Calculated properties

DFT (PBEsol) predicts that delta-AuSn (space group P63/mmc) (-1.6% biaxial strain in the (11-20) plane) has a unit cell dimension a of 4.305 angstrom, a lattice parameter c of 5.446 angstrom, a density of 11.79 g/cm³, a ⟨d_NN⟩ of 2.784 angstrom, a shortest Au–X distance (X in the first shell) of 2.723 angstrom and a first-shell Au bond distance (max.) of 2.857 angstrom. Experiment gives unstrained AuSn (NiAs type, P63/mmc) a = 4.31, c = 5.5 Å (composition may deviate from nominal) and a density of 11.6 g/cm³. DFT (r2SCAN) predicts that L10 AuCu (space group P4/mmm) has a unit cell dimension a of 2.852 angstrom, a lattice parameter c of 3.574 angstrom, a density of 14.89 g/cm³ and a ⟨d_NN⟩ of 2.694 angstrom. Measurements on it find a = 2.8, c = 3.67 Å (X-ray diffraction). Measurements on AuCu (tetra-auricupride, P4/mmm) find a density of 15.03 g/cm³.